First-principles data

Crystal; Space group; Functional; Compression modulus [GPa]; expt.
ScSbSe₃; P2₁/m, #11; r²SCAN+rVV10; 29; -
B4 MgSe; -; r²SCAN+rVV10; 51; MgSe (Fm-3m): bulk modulus 62.8 GPa (powder, energy-dispersive X-ray diffraction under pressure)
BaZnOS; Cmcm, #63; r2SCAN; 67; -
Pd₆Ag₂S; Fm3̄m, #225; r2SCAN; 145; -